Calculated properties

[DFT (PBEsol)] Fe5Al2Si in Fmmm: DOS within ~0.4 eV of EF = 0.760 states/eV per atom, maximum site-projected spin moment = 2.107 μ_B
[DFT (PBEsol)] CuSeO3 in P21/m: DOS within ~0.4 eV of EF = 0.455 states/eV per atom, spin polarisation near the Fermi level = -17.06 %, maximum site-projected spin moment = 0.377 μ_B [observed: CuSeO3 (monoclinic, P21/c): ordered moment 0.46 μB (for Cu, 1.5 K, neutron diffraction)]
[DFT (PBEsol)] Pd2AuTe6 in P-31m, P-31m ordered phase, 67% dissimilar pairs: DOS within ~0.4 eV of EF = 0.493 states/eV per atom
[DFT (PBEsol)] MgGa2Se4 in R3m: DOS within ~0.4 eV of EF = 0.323 states/eV per atom